1. Sr$_{6}$N$_{3}$Br$_{2}$F (space group P-3m1, #164): HSE06 calculated direct band gap 2.85 eV
2. B$_{3}$AsSe$_{6}$ (space group Pa-3, #205), gap: HSE06, wavelength: 405, thickness: 500: r²SCAN calculated Kane parameter E$_{p}$ for the transition across the lowest direct bandgap 0.00 eV
3. MoSiP (space group P4/nmm, #129): r²SCAN modulus of rigidity (G) 95.9 GPa, modulus of elasticity 246 GPa
4. TaI$_{2}$ClF$_{6}$ (space group C2/c, #15): r²SCAN calculated bandgap energy 1.39 eV
5. KRbCl$_{2}$F$_{2}$ (space group I4mm, #107): r²SCAN calculated density 2.77 g/cm^3, E$_{hull}$ (compound itself excluded from the hull) 5 meV atom⁻¹, cohesive energy of the solid 3.00 eV/atom
6. Cd3TeO6 (space group P21/c): r²SCAN calculated bandgap energy 1.36 eV
7. BiBrF$_{2}$ (space group Aem2, #39): HSE06 calculated direct band gap 2.70 eV
8. TiO(SeO4) (space group Cc): r²SCAN+rVV10 net magnetic moment μ 0.00 μB per atom
9. InTlRb$_{2}$F$_{6}$ (space group I4/m, #87): HSE06 calculated direct band gap 5.75 eV
10. NaCaVO4 (space group Cmcm), temperature: 300: r²SCAN κ$_{L}$,c(300 K) from DFT (r2SCAN) + phonon BTE 3.59 W m-1 K-1
11. beta-magnesium dichloride: HSE06 calculated bandgap energy 6.95 eV [experiment: MgCl2 (R-3m): band gap = 9.2 eV]
12. TiMgLi$_{2}$O$_{4}$ (space group C2, #5): r²SCAN E$_{form}$ -2.86 eV/atom
13. scheelite-type samarium(III) arsenate: r²SCAN V/N 12.3 Å3/atom
14. NO$_{2}$BF$_{4}$ (space group Cm, #8): optB86b-vdW E$_{form}$ -1.79 eV/atom
15. LiSbTeO$_{6}$ (space group R3, #146): r²SCAN E$_{form}$ -1.43 eV/atom
16. Mo$_{2}$Hf (space group P6$_{3}$/mmc, #194): r²SCAN V/N 18.0 Å3/atom [experiment: Mo2Hf (Fd-3m): volume = 17.97 Å³/atom (diffraction)]
17. ThGe$_{2}$O$_{6}$ (space group R32, #155): r²SCAN calculated bandgap energy 2.50 eV
18. ZnSr$_{2}$TeO$_{6}$ (space group I4/m, #87): r²SCAN largest principal effective mass of holes 2.619 m_e, VB1–VB2 splitting at the VBM 0.31 eV
19. Rb (rubidium) (space group P6$_{3}$/mmc, #194): r²SCAN+rVV10 E$_{form}$ 0.00 eV/atom
20. Mg2RuRh (space group Fm-3m): PBEsol net magnetic moment μ 0.00 μB per atom
21. AgIn2Se3I (space group Imm2), temperature: 300: Boltzmann equation in PET-MAD, on a structure that the potential relaxed and DFT didn't average phonon thermal conductivity at 300 K from Boltzmann transport with an ML potential 0.84 W m-1 K-1, lattice thermal conductivity along the most conductive direction at 300 K from the Boltzmann transport equation with a machine-learned potential 0.92 W m-1 K-1, smallest principal value of the MLIP-based BTE lattice thermal conductivity tensor at 300 K 0.74 W m-1 K-1, ratio of maximum to minimum directional lattice thermal conductivity at 300 K from the Boltzmann transport equation with a machine learning interatomic potential 1.25, Tr(κ$_{L}$)/3 of the isotope-pure crystal at 300 K from the phonon Boltzmann equation with an ML interatomic potential 0.84 W m-1 K-1, average phonon broadening relative to mode frequency at 300 K from the BTE with a machine-learning force field 5.9 %
22. Ta$_{3}$NaO$_{7}$ (space group I-4m2, #119): r²SCAN+rVV10 calculated density 8.58 g/cm^3, E$_{hull}$ (compound itself excluded from the hull) 120 meV atom⁻¹, cohesive energy of the solid 7.04 eV/atom, N(E$_{F}$) 0.11 per eV per atom
23. LiMg3GaO5 (space group Cm): an optimally tuned hybrid (PBE-based, with a spin-orbit correction) calculated smallest vertical gap minus fundamental gap at the optimally tuned hybrid level 0.02 eV
24. RbTl3(TeO3)2 (space group P21): r²SCAN+rVV10 E$_{form}$ -1.15 eV/atom